First-principles data

vdW-DF2 run on hcp Co finished: lattice constant a = 2.554 Å, unit-cell parameter c = 4.122 Å [measured: a = 2.507, c = 4.069 Å (ε (hexagonal))]
r2SCAN run on Tl2CeP2S7 (P21/c) finished: computed energy gap = 0.97 eV
revPBE+D3 run on C14 CaMg2 finished: mean atomic volume = 26.6 Å^3/atom [measured: volume 28.74 Å³/atom (293 K, diffraction)]
AM05 run on argyrodite-type Ag7AsS6 finished: mean atomic volume = 20.0 Å^3/atom [measured: volume 20.52 Å³/atom (diffraction)]
PBE run on α-Fe finished: rigidity modulus μ of the isotropic aggregate = 86.9 GPa, polycrystalline elastic modulus E = 227 GPa, Poisson's ratio (polycrystalline average) = 0.307, elastic modulus C11 = 284 GPa, elastic modulus C12 = 153 GPa, elastic modulus C13 = 153 GPa [measured: shear modulus 78 GPa (polycrystal, 300 K), Young's modulus 212 GPa (polycrystal, 293 K, flexural resonance), Poisson's ratio 0.291 (isotropic-solid value), C11 230 GPa (single crystal, 300 K), C12 140 GPa (α, 298 K)]
r²SCAN+rVV10 run on alpha-BiTaO4 finished: lattice constant a = 5.634 Å, unit-cell edge length b = 11.739 Å, unit-cell parameter c = 4.959 Å [measured: a = 5.638, b = 11.773, c = 4.961 Å (diffraction, on the paper's own axes)]
HSE06 run on famatinite-type Cu3SbSe4 finished: lattice constant a = 5.689 Å, unit-cell parameter c = 11.341 Å [measured: a = 5.649, c = 11.243 Å (tetragonal permingeatite, ceramic, XRD)]
HSE06+D3 run on terbium iron garnet (Tb3Fe5O12) (remark: 4f levels left out) finished: computed direct band gap = 3.28 eV